We ran HISS on Na2Ni3 in C2/m (remark: doubtful) and found that its volume per atom is 19.9 Å3/atom.
When ordered Hg0.25Zn0.75S0.75Se0.25 in R3m is calculated with GGA-PBEsol, the volume per atom is 21.4 Å3/atom.
We ran GGA-PBEsol on PbSnSSe in P2/m and found that its volume per atom is 26.0 Å3/atom.
We ran HSE03 on LaZnPO in R-3m (-4.5% axial strain in the [11-20] direction) and found that its volume per atom is 18.1 Å3/atom.
We ran PET-OMat-S (machine-learned potential) on In2AlPSb2 in P1 and found that its volume per atom is 30.6 Å3/atom.
We ran SevenNet-l3i5 (machine-learned potential) on ordered Cd0.5Zn0.5SiP2 in I-4 and found that its volume per atom is 20.5 Å3/atom.
We ran r2SCAN meta-GGA on BaAg2SiS2Te2 in C2 (+0.8% biaxial strain in the (001) plane) and found that its volume per atom is 28.0 Å3/atom.
When Sc2InAl3N6 in P-3m1 (biaxially strained by +0.8% in the (0001) plane) is calculated with r2SCAN meta-GGA, the volume per atom is 10.2 Å3/atom.
We ran r2SCAN meta-GGA on ordered Ga0.25Al0.75N in P3m1 (pressure: 5 GPa) and found that its volume per atom is 10.4 Å3/atom.
When ZnZr3 in Pmmn is calculated with SevenNet-l3i5 (machine-learned potential), the volume per atom is 20.9 Å3/atom.
We ran GGA-PBEsol on KTlPbI4 in Cm and found that its volume per atom is 41.6 Å3/atom.
When ordered Ba2InAl0.5Ga0.5O5 in Imm2 is calculated with GGA-PBEsol, the volume per atom is 15.3 Å3/atom.
We ran CAM-B3LYP on ordered Mg0.2Cd0.2Zn0.6S0.2Se0.8 in Cm and found that its volume per atom is 24.2 Å3/atom.
We ran DFT-LDA on NaSrInF6 in P312 (at 7.5 GPa) and found that its volume per atom is 13.4 Å3/atom.
We ran PET-MAD-S 1.6+D3(BJ) (machine-learned potential) on ordered Ga0.5Al0.5N in P4/mmm (+3% axial strain in the [100] direction) and found that its volume per atom is 8.9 Å3/atom.
When CrRu2Ga in Fm-3m is calculated with SCAN, the volume per atom is 13.0 Å3/atom.
We ran SevenNet-l3i5 (machine-learned potential) on TaV2C in Cmcm and found that its volume per atom is 11.7 Å3/atom.
When L-antimony(III) oxyfluoride is calculated with PET-OMAD-S (machine-learned potential), the volume per atom is 17.5 Å3/atom. In experiments on it, the volume is 16.62 Å³/atom (diffraction).
When NaRuF6 in R-3 (-1% biaxial strain in the (0001) plane) is calculated with HSE06 hybrid DFT (remark: doubtful: it relaxed to a cell whose proportions differ from the given one's by over 8%), the volume per atom is 17.2 Å3/atom.
When zirconium germanate (ZrGeO4) in I4_1/amd (biaxially strained by +0.5% in the (001) plane) is calculated with optB88-vdW, the volume per atom is 12.3 Å3/atom. In the lab, unstrained ZrGeO4 (I41/a) shows a volume of 10.41 Å³/atom (diffraction).
We ran HSE06 hybrid DFT on Nb3TiCN2 in Immm and found that its volume per atom is 11.7 Å3/atom.
We ran r2SCAN meta-GGA on ordered MoSi0.75Ge0.25 in C2/m and found that its volume per atom is 14.8 Å3/atom.
We ran r2SCAN+rVV10 on ordered W0.75Mo0.25Se2 in P-6m2 and found that its volume per atom is 20.7 Å3/atom.
When silver zinc phosphate (AgZnPO4) in I-4 is calculated with GGA-PBEsol, the volume per atom is 14.0 Å3/atom. When AgZnPO4 (P21/c) is measured, the volume is 14.08 Å³/atom (296 K, diffraction).
We ran MACE-MPA-0 (machine-learned potential) on Hf2Sb in Fmmm and found that its volume per atom is 22.1 Å3/atom.
When Na2InI3 in Immm is calculated with SCAN, the volume per atom is 36.7 Å3/atom.
We ran rigid-ion Morse (force field) on Li2O in Fm-3m (-4.5% biaxial strain in the (110) plane) and found that its volume per atom is 7.8 Å3/atom. Measurements on unstrained Li2O (Fm-3m) find a volume of 8.26 Å³/atom (diffraction).
When CaSnSe2 in P4/mmm is calculated with SCAN, the volume per atom is 26.6 Å3/atom.
We ran r2SCAN meta-GGA on Fe2CoGe in P4/mmm (biaxially strained by +1% in the (100) plane) and found that its volume per atom is 12.3 Å3/atom.
When InGaS3 in Cmc2_1 (-3% axial strain in the [100] direction) is calculated with MACE-MPA-0+D3(BJ) (machine-learned potential), the volume per atom is 21.7 Å3/atom.
When ordered In0.25Ga0.75N in Amm2 is calculated with GGA-PBEsol, the volume per atom is 12.4 Å3/atom.
We ran HSEsol+SOC on LaOsSi3 in I4mm and found that its volume per atom is 17.8 Å3/atom.